CrIr2Ge (Fm-3m) was studied in TM, where its density of states within about 0.2 eV of the Fermi level equals 0.612 states/eV per atom, its mean Fermi velocity equals 2.502 10⁵ m/s, its spin polarisation near the Fermi level equals 95.30 % and its largest spin moment on one atom equals 2.831 μB.
Zr2Hf4TaMoGe4 (I4mm) was studied in optB88-vdW, where its density of states within about 0.4 eV of the Fermi level equals 0.684 states/eV per atom.
Within PET-MAD-S 1.6+D3(BJ) (machine-learned potential), C2H8FN4O4P (Cc) (at 3 GPa) is found to have a volume of 8.1 Å³/atom. When C2H8FN4O4P (Cc) at ambient pressure is measured, the volume is 9.40 Å³/atom (120 K, diffraction).
TiMn (P4/nmm) was studied in BEEF-vdW (remark: doubtful: it relaxed to a cell whose proportions differ from the given one's by over 8%), where its bulk modulus equals 163 GPa.
Within DFT (PBEsol), Mo$_3$HfC$_2$N$_2$ (C2/m, no. 12) is found to have a density of states within about 0.2 eV of the Fermi level of 0.286 states/eV per atom.
Within PET-OMat-S (machine-learned potential), AlSb is found to have a bulk modulus of 49 GPa. In experiments on it, the bulk modulus is 59.3 GPa (sphalerite, 300 K, from elastic constants, ultrasonic wave propagation).
PtZr$_3$S$_6$Se$_2$ (P3m1, no. 156) was studied in r²SCAN+rVV10, where its calculated smallest direct gap equals 1.269 eV.
KS (P63/mmc) (started as NiAs type) was studied in PET-OMat-S (machine-learned potential) (remark: doubtful: it relaxed to a cell whose proportions differ from the given one's by over 8%), where its energy relative to the P-62m structure equals 563.7 meV/atom.